When Pb2SnTiO6 (Pmm2) is calculated with DFT (PBEsol), the calculated bandgap is 2.2 eV.
We ran DFT (PBE) on the tungsten hafnium silicide W5HfSi9 (Fmm2, no. 42) and found that its calculated bandgap is 0.0 eV.
We ran revPBE on an ultrathin sheet of SnBiSbSe4 and found that its calculated bandgap is 0.6 eV.
When the lead tin oxide PbSnO3 (P4mm, no. 99) is calculated with GW (G₀W₀@PBE), the calculated bandgap is 2.5 eV. In the lab, PbSnO3 (Fd-3m) shows a band gap of 2.8 eV (powder, UV-vis diffuse reflectance).
We ran DFT (PBEsol) on ordered Hf0.5Zr0.5O2 (R-3m, no. 166) (on the lattice of HfTiO4) and found that its calculated bandgap is 3.6 eV.
When the indium gallium aluminum antimonide InGaAl4Sb6 (P3m1, no. 156) (+0.8% biaxial strain in the (0001) plane) is calculated with DFT (PBEsol) (remark: doubtful: the gap is so narrow that the bands may be crossed or inverted), the calculated bandgap is 0.1 eV.
We ran DFT (PBEsol) on Mn2Fe2PtNi3 (Amm2) (+1% uniaxial strain along [100]) and found that its calculated bandgap is 0.0 eV.
We ran HSE06@PBE on the zinc oxide ZnO (P42/mnm, no. 136) and found that its calculated bandgap is 2.6 eV. When ZnO (phase not stated) is measured, the band gap is 3.2 eV (probably optical gap).